{"compound": "(11-20)-oriented rhombohedral BaLa2Pt surface", "space_group": "R-3m, no. 166", "system": "10.6 Å film", "method": "r2SCAN", "mean NN distance [Å]": 3.219, "vertical distance between the film's topmost and bottommost nuclei [Å]": 9.374, "shortest interatomic distance [Å]": 2.812}
{"compound": "Cd7ZnTe8", "space_group": "P3m1", "system": "As substituting for Te (site 3 of 8), 1 in 24", "method": "r2SCAN", "unit cell dimension a [Å]": 4.568, "lattice parameter c [Å]": 30.16, "⟨dNN⟩ (dopant site, 4-fold coordination) [Å]": 2.600, "volume change per atom [%]": -1.044}
{"compound": "B1 niobium carbide", "system": "point defect Fe_Nb, 1 in 27", "method": "HSE06", "remark": "doubtful", "substitution energy [eV]": 2.83}
{"compound": "PbSn2Te3", "space_group": "Immm", "system": "(010) surface, 12.7 Å film", "method": "HSE06", "electron affinity χ [eV]": 3.39}
{"compound": "monoclinic Cu2CdSiSSe3", "space_group": "Cm, no. 8", "method": "PBEsol", "transverse elastic wave velocity in the polycrystal [km/s]": 2.235, "θD^el [K]": 270.2}
{"compound": "tetragonal La2Pd4AgSi3", "space_group": "P-4m2, no. 115", "system": "point defect Au_Pd (site 2 of 3), 1 in 16", "method": "r2SCAN", "unit cell dimension a [Å]": 4.350, "lattice parameter c [Å]": 10.10, "⟨dNN⟩ (dopant site, 4-fold coordination) [Å]": 2.543, "volume change per atom [%]": 0.488}
{"compound": "(11-20)-oriented trigonal MgZn2O3 surface", "space_group": "P-3m1, no. 164", "system": "9.0 Å film", "method": "optB88-vdW", "remark": "doubtful: it includes the strain energy of another functional's geometry", "surface formation energy [J/m2]": 2.12}
{"compound": "orthorhombic Ba2Lu2O5", "space_group": "Ima2, no. 46", "system": "point defect V_Ba⁰, 36-atom cell", "method": "r2SCAN", "mean radial shift ⟨Δr⟩ of the defect's first neighbours (negative if inward) [Å]": 0.175, "largest displacement magnitude among host-lattice atoms [Å]": 0.360}
{"compound": "(10-10)-oriented hexagonal Ta2Fe3Co surface", "space_group": "P6_3/mmc, no. 194", "system": "12.2 Å film", "method": "r2SCAN", "magnetic moment [μB per atom]": 1.39}
{"compound": "monoclinic Mg3Pb4Se7", "space_group": "C2/m, no. 12", "system": "point defect H_i⁰, 42-atom cell", "method": "r2SCAN", "largest displacement magnitude among host-lattice atoms [Å]": 0.504}
{"compound": "MgZn2Te3", "space_group": "Cmc21", "system": "neutral Mg-on-Zn antisite (site 1 of 2), 24-atom cell", "method": "HSE06", "mean radial shift ⟨Δr⟩ of the defect's first neighbours (negative if inward) [Å]": 0.089, "largest displacement magnitude among host-lattice atoms [Å]": 0.114}
{"compound": "monoclinic TiSnSe2Te2", "space_group": "P2/m, no. 10", "method": "LDA", "average DOS within approximately ±0.4 eV of the Fermi level [states/eV per atom]": 0.485}
{"compound": "MgYPt2", "system": "(110) film, about 7 Å thick, with In for the outermost Mg", "method": "optB86b-vdW", "workfunction [eV]": 4.07}
{"compound": "Sr2IrGa2", "space_group": "C2/m", "method": "PET-OMat-S (machine-learned potential)", "remark": "without LO-TO splitting", "highest-frequency Γ mode without LO–TO splitting [cm-1]": 191}
{"compound": "tetragonal zinc tin antimonide", "space_group": "I-42d, no. 122", "method": "PET-MAD-S 1.6 (machine-learned potential)", "C44 [GPa]": 32.13, "Poisson's ratio (Hill)": 0.270, "longitudinal wave speed cL in a polycrystal [km/s]": 3.688, "transverse elastic wave velocity in the polycrystal [km/s]": 2.071, "θD^el [K]": 217.4, "observed": "longitudinal speed of sound = 4.028 km/s (polycrystal, 295 K, ultrasonic pulse echo), transverse speed of sound = 2.302 km/s (polycrystal, 295 K, ultrasonic pulse echo), Debye temperature = 243 K (polycrystal, from elastic constants, from pulse-echo speeds of sound extrapolated to zero porosity)"}
{"compound": "Ru4Co", "system": "film with its surfaces parallel to the (0001) planes, about 11 Å thick ({111} on the underlying cubic axes), with Ir for the outermost Ru", "method": "HSE06", "remark": "doubtful", "workfunction [eV]": 5.27}
{"compound": "triclinic Ga7HgP4As4", "space_group": "P1, no. 1", "system": "far pair", "method": "r2SCAN", "unit cell dimension a [Å]": 9.634, "b-axis lattice constant [Å]": 9.637, "lattice parameter c [Å]": 9.634, "shortest Hg–Hg distance [Å]": 5.722}
{"compound": "monoclinic Sc8As4SbPSe2", "space_group": "C2/m, no. 12", "method": "v2-sregTM", "average DOS within approximately ±0.4 eV of the Fermi level [states/eV per atom]": 0.305}
{"compound": "tetragonal SrNiGe3", "space_group": "I4mm, no. 107", "method": "rev-vdW-DF2", "average DOS within approximately ±0.2 eV of the Fermi level [states/eV per atom]": 0.345}
{"compound": "Sr2CaAg6", "system": "(10-10) film, about 7 Å thick ({11-20} on the underlying hexagonal axes), with Au for the outermost Ag", "method": "PBEsol", "mean NN distance [Å]": 2.855, "thickness t measured between outermost atomic centres [Å]": 4.530, "nearest-neighbour distance from a substitution site to the rest of the slab [Å]": 2.662}
{"compound": "(100)-oriented tetragonal Sc2Pd2Ag surface", "space_group": "P4/mbm, no. 127", "system": "14.7 Å film", "method": "PBEsol", "theoretical bandgap energy [eV]": 0.00}
{"compound": "tetragonal Sc5P4O", "space_group": "I4, no. 79", "system": "point defect Ta_Sc (13-fold site), 5% Ta", "method": "LDA", "average DOS within approximately ±0.4 eV of the Fermi level [states/eV per atom]": 0.288}
{"compound": "rhombohedral SnGeSi12", "space_group": "R3m, no. 160", "system": "point defect V_Si⁰ (site 8 of 12), 56-atom cell, from the pure elements", "method": "SCAN", "remark": "doubtful: it includes the strain energy of another functional's geometry", "defect formation energy [eV]": 3.39}
{"compound": "(100)-oriented tetragonal SrRh2SiAs surface", "space_group": "I4mm, no. 107", "system": "6.2 Å film", "method": "r2SCAN+D3(BJ)", "average DOS within approximately ±0.2 eV of the Fermi level [states/eV per atom]": 0.475}
{"compound": "monoclinic Ba2N2F", "space_group": "C2/c, no. 15", "method": "PET-MAD-S 1.6 (machine-learned potential)", "lowest zone-center optical phonon frequency (negative if imaginary) [cm-1]": 64.30}
{"compound": "monoclinic Ni7Sn8", "space_group": "P2/m, no. 10", "system": "point defect Sn_i⁰, 30-atom cell", "method": "HSE06", "average DOS within approximately ±0.4 eV of the Fermi level [states/eV per atom]": 0.267}
{"compound": "(010)-oriented monoclinic Cd3ZnSe3Te surface", "space_group": "Cm, no. 8", "system": "10.7 Å film", "method": "HSE06", "mean NN distance [Å]": 2.562, "vertical distance between the film's topmost and bottommost nuclei [Å]": 9.375, "shortest interatomic distance [Å]": 2.398}
{"compound": "As2SSe2", "space_group": "C2/m", "system": "Sb substituting for Se (3-fold site), 1 in 12", "method": "rVV10", "substitution energy [eV]": 1.05}
{"compound": "Co2AlSi", "system": "film with its surfaces parallel to the (110) planes, about 8 Å thick (on the ordered crystal's own axes), with Ga for the outermost Al", "method": "HSE06", "magnetic moment [μB per atom]": 0.44}
{"compound": "CdZnGeO4", "space_group": "Cm", "system": "neutral F interstitial, 28-atom cell", "method": "LDA", "remark": "doubtful", "M_tot per cell [μ_B]": 0.000, "largest local spin magnetic moment μ_spin [μ_B]": 0.000}
{"compound": "Ta2VC2", "system": "film with its surfaces parallel to the (11-20) planes, about 9 Å thick (on the ordered crystal's own axes), with Hf for the outermost Ta", "method": "PBEsol", "workfunction [eV]": 3.15}
{"compound": "MnAu2Zn", "space_group": "Fm-3m", "system": "(110) surface, 8.9 Å film", "method": "optPBE-vdW", "remark": "doubtful: it includes the strain energy of another functional's geometry", "surface formation energy [J/m2]": 1.04}